Q: What does hybrid DFT (HSE06) give for BaHOBr in P6₃mc (fixed SrHOBr cell)?
A: The calculated VBM–CBM gap is 6.32 eV.

Q: What does BEEF-vdW give for Cu₄Zn₂SiGeS₈ in C2 (+3% uniaxial strain parallel to [010])?
A: The effective mass of electrons is 0.22 mₑ.

Task: estimate the PET-MAD-S 1.6 (machine-learned potential) result for NbV₇B₈ in C2 (under biaxial strain of +3% in the (001) plane, other dimensions fixed).
Answer: total energy per atom referenced to zero strain 31.58 meV/atom and ⟨σ_∥⟩ (tension positive) 16.90 GPa

Q: What does SG4 give for GeSi₅ in C222 (under biaxial strain of +3% in the (001) plane, other dimensions fixed)?
A: The calculated VBM–CBM gap is 0.20 eV.

Q: What does optB88-vdW give for UCo₄Sn in F-43m?
A: The density of states within about 0.2 eV of the Fermi energy is 1.261 states/eV per atom.

Task: estimate the rev-vdW-DF2 result for cotunnite-type SnCl2 in Pnma (started as P21/c).
Answer: ΔE_f -1.19 eV atom⁻¹
In experiments on it, the formation enthalpy is -79.1 kcal/mol (298 K).

Q: What does DFT (PBEsol) give for Sc₃S₂ in R-3m (biaxially strained by -3% in the (10-10) plane)?
A: The density of states within about 0.2 eV of the Fermi energy is 0.900 states/eV per atom, the total energy per atom referenced to zero strain is 18.46 meV/atom and the ⟨σ_∥⟩ (tension positive) is -5.124 GPa.

Task: estimate the DFT (r2SCAN) result for Ti₈CoZn₃ in P4/mmm.
Answer: lattice parameter along the a axis 3.000 Å, c lattice constant 20.90 Å, mass density 5.632 g cm⁻³, mean nearest-neighbor separation 2.713 Å, shortest Zn–neighbor distance in the first coordination shell 2.748 Å and distance from zinc to the furthest atom in its first coordination sphere 3.000 Å

Q: What does hybrid DFT (HSE06) give for LaAu2Li2 in I4/mmm (+0.8% biaxial strain in the (001) plane)?
A: The V/N is 21.5 Å3/atom.

Q: What does SevenNet-0 (machine-learned potential) give for Al₅N₂P₂Sb in R3m?
A: The V/N is 17.4 Å3/atom.

Task: estimate the PET-MAD-S 1.6 (machine-learned potential) result for Hf5Zn2Al in I4/mmm (on the lattice of Ti5Zn2Al).
Answer: bulk modulus K 197 GPa

Task: estimate the DFT (PBEsol) result for SrZn₂O₃ in Immm (remark: without LO-TO splitting).
Answer: top zone-centre optical mode 580 1/cm

Q: What does DFT (r2SCAN) give for LuCuO₃ in Pbcm ([010]–[001] shear strain: +0.75%)?
A: The harmonic average of the effective mass of holes over crystal directions is 1.142 mₑ, the median ħω of optical transitions is 2.829 eV, the total energy per atom referenced to zero strain is 0.132 meV/atom and the τ is 0.491 GPa.

Task: estimate the HLE17 result for PtPdGe₂ in Pmn2₁ (biaxially strained by +0.75% in the (001) plane).
Answer: calculated VBM–CBM gap 0.00 eV

Task: estimate the DFT (r2SCAN) result for HfZrTi₂Nb₄Ge₄ in Amm2.
Answer: V/N 17.7 Å3/atom

Task: estimate the PET-OMat-S (machine-learned potential) result for indium antimonide (InSb) in Cmcm (biaxially strained by +1% in the (100) plane).
Answer: V/N 30.0 Å3/atom
Experimentally, unstrained InSb (F-43m) has a volume of 33.85 Å³/atom (diffraction).

Q: What does DFT (r2SCAN) give for Pb₃MgS₄ in P4/mmm?
A: The V/N is 24.9 Å3/atom.

Task: estimate the hybrid DFT (HSE06) result for NdIrP in I41md.
Answer: calculated VBM–CBM gap 0.00 eV

Task: estimate the optB88-vdW result for NbMoB₂ in Amm2 (fixed CrMoB₂ cell).
Answer: calculated VBM–CBM gap 0.00 eV

Task: estimate the r²SCAN-L result for Sb₄O₂S₂TeSe in P-1 (ordered P-1 structure with 100% unlike-atom pairs).
Answer: effective mass of electrons 0.28 mₑ

Task: estimate the hybrid DFT (HSE06) result for rock-salt CsF in Fm-3m.
Answer: calculated VBM–CBM gap 7.26 eV
In the lab, it shows a band gap of 9.9 eV.

Task: estimate the revTPSS result for calcium metatantalate (CaTa₂O₆) in P4/mmm.
Answer: V/N 13.6 Å3/atom
In the lab, CaTa2O6 (Pnma) shows a volume of 12.41 Å³/atom (diffraction).

Q: What does DFT (LDA) give for Nb₂W₂S₇Se in P3m1?
A: The density of states within about 0.4 eV of the Fermi energy is 0.370 states/eV per atom.

Q: What does r²SCAN+SOC give for MgTaRh2 in Fm-3m?
A: The density of states within about 0.2 eV of the Fermi energy is 0.713 states/eV per atom.